* Mg2Hg2SeS3 (space group Fmm2): PBEsol+D3(BJ) V/N 24.5 Å³ per atom
* Ge3SnSi2N8 (space group Pm, No. 6): PBEsol+D3 V/N 12.2 Å³ per atom
* FeOCl-type HfNCl: optB88-vdW V/N 18.9 Å³ per atom
* Mo3CrC2N2 (space group P-3m1, No. 164): MACE-MPA-0 (machine-learned potential) V/N 9.7 Å³ per atom
* Sn2Ge2Se2STe (space group Pm): LDA V/N 24.4 Å³ per atom
* Al4TaTi (space group Amm2, No. 38): LDA V/N 15.3 Å³ per atom
* ordered Cd0.75Hg0.25Te (space group P-43m, No. 215): Stillinger-Weber (force field) V/N 33.9 Å³ per atom
* Ba2Ge (space group Pnma): PBE V/N 39.9 Å³ per atom [lab value: volume 38.42 Å³/atom (diffraction)]